First-principles data

RPBE predicts that CsTiCl3 (P6_3/mmc) (-1.5% biaxial strain in the (0001) plane) has an electronic DOS in a window of about ±0.2 eV centered on the Fermi energy of 0.557 states/eV per atom and a degree of spin polarisation around EF of 87.71 %.
DFT (r2SCAN) gives SnSi3C2Ge2 (Cm) an electronic DOS in a window of about ±0.2 eV centered on the Fermi energy of 0.027 states/eV per atom.
DFT (PBE) predicts that Hf2V (P-3m1) has an electronic DOS in a window of about ±0.2 eV centered on the Fermi energy of 1.037 states/eV per atom.
DFT (PBE) gives HfZrPtP (P2_1/m) an electronic DOS in a window of about ±0.2 eV centered on the Fermi energy of 0.480 states/eV per atom.
DFT (PBEsol) gives ZrTi5 (P-6m2) (at 10 GPa) an electronic DOS in a window of about ±0.2 eV centered on the Fermi energy of 0.947 states/eV per atom.
rSCAN predicts that HfTaGe2Si2 (C2) (on the lattice of TiTaGe2Si2) has an electronic DOS in a window of about ±0.2 eV centered on the Fermi energy of 0.217 states/eV per atom.
LAK predicts that NbW6 (Fmmm) (-3% uniaxial strain along [100]) (remark: doubtful: the k-mesh, or the interpolation on it, may be too coarse) has an electronic DOS in a window of about ±0.2 eV centered on the Fermi energy of 0.363 states/eV per atom.
DFT (LDA) gives MoReS3Se (P3m1) an electronic DOS in a window of about ±0.2 eV centered on the Fermi energy of 0.563 states/eV per atom, a degree of spin polarisation around EF of 5.67 % and a highest spin magnetic moment among all atomic sites of 0.298 μ_B.
DFT (PBE) predicts that CuIn4 (I4/mmm) (+3% uniaxial strain along [100], other dimensions held) has an electronic DOS in a window of about ±0.2 eV centered on the Fermi energy of 0.413 states/eV per atom, an E(ε) − E(0) of 3.901 meV atom⁻¹ and a tension-positive uniaxial stress of 1.690 GPa.
DFT (PBE) gives NaLiHg (P-6m2) an electronic DOS in a window of about ±0.2 eV centered on the Fermi energy of 0.509 states/eV per atom, a ⟨vF⟩ of 6.983 10⁵ m/s, a G_VRH of 7.90 GPa, a VRH-averaged elastic modulus E of 20.79 GPa, an elastic modulus C11 of 35.33 GPa and an elastic modulus C12 of 14.55 GPa.
DFT (r2SCAN) gives Pb2BiNbO6 (P4/mmm) an electronic DOS in a window of about ±0.2 eV centered on the Fermi energy of 0.196 states/eV per atom.
DFT (PBEsol) predicts that Ag2InVO5 (P4mm) (remark: doubtful) has an electronic DOS in a window of about ±0.2 eV centered on the Fermi energy of 0.203 states/eV per atom.
DFT (PBE) predicts that Co2PtPd (Cmmm) has an electronic DOS in a window of about ±0.2 eV centered on the Fermi energy of 1.195 states/eV per atom, a ⟨vF⟩ of 3.129 10⁵ m/s, a degree of spin polarisation around EF of -69.67 % and a highest spin magnetic moment among all atomic sites of 1.907 μ_B.
rSCAN gives ScNbN2I2 (P-6m2) (remark: doubtful: the average over energy may be far from the value at the Fermi level itself, and can even change the other way) an electronic DOS in a window of about ±0.2 eV centered on the Fermi energy of 0.695 states/eV per atom.
DFT (r2SCAN) predicts that Nb2CN (Pmc2_1) (at 4.5 GPa) has an electronic DOS in a window of about ±0.2 eV centered on the Fermi energy of 0.568 states/eV per atom.
DFT (r2SCAN) predicts that ZrMoCN (P3m1) (+3% uniaxial strain along [0001], other dimensions held) has an electronic DOS in a window of about ±0.2 eV centered on the Fermi energy of 0.774 states/eV per atom, a ⟨vF⟩ of 2.905 10⁵ m/s and a tension-positive uniaxial stress of 13.58 GPa.
SCAN predicts that CoPtAl2 (P4/mmm) has an electronic DOS in a window of about ±0.2 eV centered on the Fermi energy of 0.298 states/eV per atom, a ⟨vF⟩ of 7.513 10⁵ m/s, a degree of spin polarisation around EF of 12.79 % and a highest spin magnetic moment among all atomic sites of 1.033 μ_B.
MS2 gives D019 Fe3Sn (P63/mmc) (spins ferromagnetic) an electronic DOS in a window of about ±0.2 eV centered on the Fermi energy of 0.599 states/eV per atom, a degree of spin polarisation around EF of -14.71 % and a highest spin magnetic moment among all atomic sites of 2.475 μ_B. When Fe3Sn (P63/mmc) is measured, the ordered moment is 2.2 μB (for Fe, saturation magnetisation).
DFT (PBEsol) gives Sr2TiRuO6 (I4/m) (-0.8% biaxial strain in the (001) plane) (remark: doubtful: the run may have ended in a false, metastable or unconverged electronic or spin state) an electronic DOS in a window of about ±0.2 eV centered on the Fermi energy of 0.552 states/eV per atom and a highest spin magnetic moment among all atomic sites of 0.002 μ_B.
DFT (LDA) predicts that moncheite (PtTe2) has an electronic DOS in a window of about ±0.2 eV centered on the Fermi energy of 0.432 states/eV per atom.
DFT (PBE) predicts that SiGe (I-4m2) has an electronic DOS in a window of about ±0.2 eV centered on the Fermi energy of 0.377 states/eV per atom and a ⟨vF⟩ of 13.22 10⁵ m/s.
DFT (PBE) predicts that Sr3Ni2O5 (Immm) (+2.4% biaxial strain in the (100) plane) has an electronic DOS in a window of about ±0.2 eV centered on the Fermi energy of 0.534 states/eV per atom, a degree of spin polarisation around EF of -63.16 %, a highest spin magnetic moment among all atomic sites of 0.349 μ_B, an E(ε) − E(0) of 11.98 meV atom⁻¹ and a mean biaxial stress (tension positive) of 5.463 GPa.
r2SCAN+SOC gives WMoN2 (Pmm2) an electronic DOS in a window of about ±0.2 eV centered on the Fermi energy of 0.517 states/eV per atom and a ⟨vF⟩ of 5.345 10⁵ m/s.
DFT (PBEsol) predicts that Pd2Au3In2Ge3 (P2/m) (on the lattice of Pd2Au3In2Sn3) has an electronic DOS in a window of about ±0.2 eV centered on the Fermi energy of 0.373 states/eV per atom.